Computed values

| Formula | Space group | Case | Method | Result | experimental value |
|---|---|---|---|---|---|
| Sr<sub>3</sub>AlO | Pm-3m | neutral H<sub>i</sub>, 40-atom supercell | r2SCAN | density of states within about 0.4 eV of the Fermi level 0.588 states/eV per atom | - |
| RhPdCuIn | F-43m | - | r2SCAN | density of states within about 0.4 eV of the Fermi level 0.320 states/eV per atom | - |
| Sr<sub>2</sub>CaCu<sub>2</sub> | P4/mbm | neutral B<sub>i</sub>, 30-atom supercell | r2SCAN | density of states within about 0.4 eV of the Fermi level 0.648 states/eV per atom | - |
| Nb2W2S5Se3 | Pm | Te substituting for Se (site 1 of 3), 1 in 6 | r²SCAN+D3(BJ) | density of states within about 0.4 eV of the Fermi level 0.486 states/eV per atom | - |
| SnSbTe<sub>3</sub> | P-1 | neutral Sb<sub>Te</sub> (next to 3 Sb and 3 Sn), 30-atom supercell | r²SCAN+rVV10 | density of states within about 0.4 eV of the Fermi level 0.421 states/eV per atom | - |
| Co2Fe3Ni3 | P4mm | - | HSE06 | density of states within about 0.4 eV of the Fermi level 0.299 states/eV per atom; spin polarisation near the Fermi level -29.79 %; largest spin moment on one atom 3.264 μB | - |
| NbAu<sub>2</sub>Ag | Cm | neutral Au<sub>i</sub>, 36-atom supercell | r2SCAN | density of states within about 0.4 eV of the Fermi level 0.469 states/eV per atom | - |
| BaScAu | P4/nmm | Lu<sub>Sc</sub>, substituted fraction x = 1/8 | r²SCAN+SOC | density of states within about 0.4 eV of the Fermi level 1.179 states/eV per atom | - |
| SrRu<sub>2</sub>Ge<sub>2</sub> | I4/mmm | As<sub>Ge</sub>, substituted fraction x = 1/10 | LDA | density of states within about 0.4 eV of the Fermi level 0.509 states/eV per atom | - |
| CrPt<sub>2</sub> | Fmmm | - | r²SCAN+rVV10 | density of states within about 0.4 eV of the Fermi level 0.644 states/eV per atom; largest spin moment on one atom 2.903 μB | - |
| Ta<sub>7</sub>NbN<sub>4</sub> | P3m1 | - | HISS | density of states within about 0.4 eV of the Fermi level 0.341 states/eV per atom | - |
| Fe<sub>2</sub>Ir<sub>4</sub>GaAl | P4/mmm | - | LDA | density of states within about 0.4 eV of the Fermi level 0.871 states/eV per atom; spin polarisation near the Fermi level -56.88 %; largest spin moment on one atom 2.965 μB | - |
| Ti<sub>8</sub>C<sub>4</sub>O<sub>3</sub> | C2/m | - | HSEsol | density of states within about 0.4 eV of the Fermi level 0.318 states/eV per atom | - |
| Mo<sub>2</sub>Ir<sub>3</sub>Rh<sub>3</sub> | P-6m2 | - | rev-vdW-DF2 | density of states within about 0.4 eV of the Fermi level 0.722 states/eV per atom | - |
| 1T-niobium(IV) selenide | - | - | optB88-vdW | density of states within about 0.4 eV of the Fermi level 0.570 states/eV per atom | - |
| La<sub>2</sub>NiO<sub>4</sub> | Cmce | - | PBEsol | density of states within about 0.4 eV of the Fermi level 0.269 states/eV per atom; spin polarisation near the Fermi level -42.55 %; largest spin moment on one atom 0.430 μB | ordered moment = 1.7 μB (for Ni, roughly, by neutron diffraction) |
| Ta<sub>4</sub>V<sub>2</sub>Si<sub>5</sub> | C2/c | Sb<sub>Si</sub> (next to 3 Si, 5 Ta and 2 V), substituted fraction x = 1/20 | r²SCAN+SOC | density of states within about 0.4 eV of the Fermi level 0.529 states/eV per atom | - |
| HfCr2Al5 | C2/m | Ti substituting for Hf, 1 in 4 | r2SCAN | density of states within about 0.4 eV of the Fermi level 0.379 states/eV per atom; spin polarisation near the Fermi level -8.91 %; net spin moment of the cell 26.36 μB; largest spin moment on one atom 3.259 μB | - |
| Ta2WMo5N8 | P3m1 | - | r²SCAN+SOC | density of states within about 0.4 eV of the Fermi level 0.346 states/eV per atom | - |
| SrCu<sub>4</sub>As<sub>2</sub> | P4<sub>2</sub>/mnm | - | r²SCAN+SOC | density of states within about 0.4 eV of the Fermi level 0.226 states/eV per atom | - |
| La<sub>3</sub>RhPt<sub>2</sub>In<sub>3</sub> | P31m | neutral V<sub>In</sub>, 27-atom supercell | SOGGA | density of states within about 0.4 eV of the Fermi level 0.731 states/eV per atom | - |
| Ta<sub>3</sub>W<sub>3</sub>Al<sub>2</sub> | R32 | - | rev-vdW-DF2 | density of states within about 0.4 eV of the Fermi level 0.885 states/eV per atom | - |
| MgCu<sub>9</sub>In<sub>2</sub> | C2/m | neutral B<sub>i</sub>, 36-atom supercell | HSEsol | density of states within about 0.4 eV of the Fermi level 0.271 states/eV per atom | - |
| TiWAl<sub>6</sub> | C2/m | - | PBEsol | density of states within about 0.4 eV of the Fermi level 0.300 states/eV per atom | - |